According to DFT-LDA, a neutral chlorine-site vacancy in a sheet of ClCrO (calculated in a cell of 24 atoms) (remark: doubtful) has an ionization potential of 5.57 eV.
At the LAK level, a (100) slab of potassium gallium fluoride (KGaF4) [I-4m2] (11.2-Å-thick slab) shows an ionization potential of 9.09 eV.
When SeSn (orthorhombic (GeS-type, Pnma)) is measured, the electron affinity is 4.03 eV ((100) face, photoemission plus optical absorption). According to DFT-LDA, an isolated sheet of orthorhombic SeSn [Pnma] (number of layers: 3) has an electron affinity of 3.99 eV.
According to PBE+D3(BJ), S2Se2SnV [C2/m] has a mean spacing of the layers of 5.643 Å.